Computed values

hexagonal ordered Sc<sub>0.5</sub>In<sub>0.5</sub>N (P-6m2, hexagonal), neutral N interstitial, 32-atom cell, from the pure elements
functional: MACE-MPA-0 (machine-learned potential)
energy of formation: 2.22 eV

rhombohedral sodium yttrium fluoride (R-3m, rhombohedral), (11-20)-oriented surface, 7.9 Å film
functional: PBEsol
E<sub>vac</sub> − E<sub>CBM</sub>: 1.56 eV

orthorhombic LiSiNO (Pca2<sub>1</sub>, orthorhombic), (100)-oriented surface, 13.0 Å film
functional: rev-vdW-DF2
E<sub>vac</sub> − E<sub>CBM</sub>: 2.63 eV

rhombohedral ordered In<sub>0.5</sub>Ga<sub>0.5</sub>N (R-3m, rhombohedral), (010)-oriented surface, 9.5 Å film
functional: r2SCAN
E<sub>vac</sub> − E<sub>CBM</sub>: 4.76 eV

trigonal Al<sub>6</sub>SbP<sub>2</sub>As<sub>3</sub> (P31m, trigonal), (10-10)-oriented surface, 6.0 Å film
functional: HSE06@PBE
calculated E<sub>g</sub> (direct): 1.773 eV

tetragonal bismuth oxyselenide (I4/mmm, tetragonal), neutral Se-site vacancy, 25-atom cell
functional: PBE
mean outward relaxation of the nearest neighbours around the defect: 0.011 Å
maximum atomic displacement in the host lattice: 0.043 Å

β-TaNO, (001)-oriented surface, 7.7 Å film
functional: PBE0@PBE
calculated E<sub>g</sub> (direct): 4.009 eV
observed: bulk TaNO (P21/c): smallest direct gap 2.67 eV (powder, optical)

CoS2 (Pa-3)
functional: PBE
D(E) averaged from about 0.4 eV below to about 0.4 eV above E<sub>F</sub>: 0.528 states/eV per atom
spin polarisation of the electronic states near the Fermi level: 33.67 %
maximum site-projected spin moment: 0.766 μ_B
observed: ordered moment 0.9 μB (pyrite, for Co, 2 K)

trigonal W<sub>2</sub>Mo<sub>2</sub>S<sub>7</sub>Se (P3m1, trigonal), P on the S site (site 4 of 7), 14.3% P
functional: LDA
calculated energy gap between occupied and unoccupied states: 0.000 eV

hexagonal Mo<sub>3</sub>TlSe<sub>3</sub> (P6<sub>3</sub>/m, hexagonal), Ag on the Tl site, 1 in 4
functional: PBEsol
substitution energy: 1.33 eV

trigonal HfZr<sub>2</sub>S<sub>6</sub> (P-3m1, trigonal)
functional: HSE03
calculated largest energy gap near the Fermi level: 1.456 eV
calculated energy gap between occupied and unoccupied states: 1.456 eV

trigonal ordered CdSe<sub>0.5</sub>Te<sub>0.5</sub> (P3m1, trigonal)
functional: PBEsol
cell volume per atom: 31.2 A^3/atom

hexagonal InAlO<sub>3</sub> (P6<sub>3</sub>/mmc, hexagonal), neutral In-site vacancy, 30-atom cell
functional: PBEsol
net spin magnetisation per cell: 2.999 μ_B
maximum site-projected spin moment: 0.284 μ_B

3R-niobium disulfide (R3m, rhombohedral), isolated sheet, 5 layers
functional: rVV10
workfunction: 6.26 eV

tetragonal Ta<sub>3</sub>Mo<sub>3</sub>N<sub>4</sub> (P4mm, tetragonal), (110)-oriented surface, 8.5 Å film
functional: r2SCAN+rVV10
remark: doubtful: it includes the strain energy of another functional's geometry
surface energy σ: 2.62 J/m^2

tetragonal NdRh2Si2 (I4/mmm, tetragonal)
functional: PBE
D(E) averaged from about 0.4 eV below to about 0.4 eV above E<sub>F</sub>: 0.464 states/eV per atom

palladium, (110)-oriented surface, 13.9 Å film
functional: PBE
surface energy σ: 1.68 J/m^2
observed: Pd (fcc, Fm-3m): mean surface energy 2.1 J/m²

tetragonal Th<sub>8</sub>Cd<sub>3</sub>Cu (P422, tetragonal), Au on the Cd site (site 3 of 3), 1 in 6
functional: r2SCAN
substitution energy: -1.07 eV

rock-salt aluminum arsenide (Fm-3m, cubic), (001)-oriented surface, 13.1 Å film
functional: r2SCAN
surface energy σ: 0.48 J/m^2

trigonal zinc silicon nitride (P3m1, trigonal), (11-20)-oriented surface, 13.8 Å film
functional: HSE06@PBE
calculated E<sub>g</sub> (direct): 2.303 eV

monoclinic ScYAlN<sub>3</sub> (Cc, monoclinic)
functional: PBEsol
remark: doubtful
hole effective mass (harmonic mean over directions): 1.408 mₑ

hexagonal AlVC<sub>2</sub> (P6<sub>3</sub>mc, hexagonal), neutral C interstitial, 32-atom cell, from the pure elements
functional: MACE-MPA-0 (machine-learned potential)
energy of formation: 0.87 eV

Zr2TiGeO8 (Pmmm), N substituting for O (next to 2 Ge and 1 Zr), 1 in 24
functional: PBE
substitution energy: 4.42 eV

CdCl2-type magnesium chloride, isolated sheet, 1 layer
functional: PBE+D3(BJ)
calculated bandgap energy: 6.09 eV
observed: bulk MgCl2 (R-3m): band gap 9.2 eV

monoclinic In<sub>4</sub>AlGaSe<sub>3</sub>S<sub>3</sub> (Cm, monoclinic)
functional: PBE+D3
remark: doubtful: it includes the strain energy of another functional's geometry
E<sub>form</sub>: -0.58 eV/atom

hexagonal ordered Ta<sub>0.5</sub>Nb<sub>0.5</sub>C (P-6m2, hexagonal), Hf on the Nb site, 1 in 8
functional: PBEsol
remark: doubtful
substitution energy: -0.51 eV

IrRhNiAl3 (P4mm), (110) surface, 4.2 Å film
functional: PBE
workfunction: 4.84 eV

AlGa3Sb2As2 (Fmm2)
functional: PET-OMat-S (machine-learned potential)
bulk elastic modulus: 52 GPa

9R Li (R-3m)
functional: PET-OMat-S (machine-learned potential)
cell volume per atom: 20.0 A^3/atom
observed: volume 21.06 Å³/atom (20 K, diffraction)

gold, (111)-oriented surface, 9.4 Å film
functional: PBEsol
D(E) averaged from about 0.2 eV below to about 0.2 eV above E<sub>F</sub>: 0.302 states/eV per atom

orthorhombic ordered W<sub>0.25</sub>Mo<sub>0.75</sub>Te<sub>2</sub> (Pmm2, orthorhombic), neutral Te-site vacancy (site 2 of 4), 24-atom cell, from the pure elements
functional: PET-OMat-S (machine-learned potential)
remark: doubtful: it includes the strain energy of another functional's geometry
energy of formation: 2.71 eV

orthorhombic WVO<sub>4</sub> (Cmmm, orthorhombic)
functional: MACE-MPA-0 (machine-learned potential)
remark: doubtful: it relaxed to a cell whose proportions differ from the given one's by over 8%; without LO-TO splitting
highest Γ-point phonon frequency: 787 cm-1